Calculated properties

Ag4BC (P4/mmm, no. 123)
functional: OFR2
V/N: 14.4 Å³ per atom

ZnTe, under biaxial strain of -1.5% in the (001) plane
functional: mBEEF
V/N: 28.7 Å³ per atom
experimental value: unstrained ZnTe (F-43m): volume 28.22 Å³/atom (diffraction)

InVO4 (Cmcm), -1.5% biaxial strain in the (100) plane
functional: PET-MAD-S 1.6+D3(BJ) (machine-learned potential)
V/N: 13.2 Å³ per atom
experimental value: unstrained InVO4 (Cmcm): volume 13.53 Å³/atom (diffraction)

GaZn2LiS4 (I-42m, no. 121)
functional: r²SCAN+D4
V/N: 19.4 Å³ per atom

Ni6SiSb (P4/mmm, no. 123)
functional: r²SCAN+rVV10
V/N: 11.4 Å³ per atom

InK2RbCl4 (P2/m, no. 10)
functional: HSE06
V/N: 33.6 Å³ per atom

Ti2TaN3 (Immm)
functional: HSE06
V/N: 9.7 Å³ per atom

ZnSn3O4 (Amm2, no. 38), under biaxial strain of -3% in the (001) plane
functional: HSE06+D3
V/N: 16.5 Å³ per atom

Al3PAs2 (Imm2)
functional: GFN1-xTB (tight binding)
V/N: 21.5 Å³ per atom

InAsO4 (Cmmm, no. 65)
functional: r²SCAN
V/N: 11.0 Å³ per atom

K4SiGeP4 (I222, no. 23), uniaxial strain ∥ [001]: -1%
functional: PBEsol
V/N: 27.0 Å³ per atom

Mg2ZnAl6 (C2/m)
functional: PET-MAD-S 1.6 (machine-learned potential)
V/N: 18.1 Å³ per atom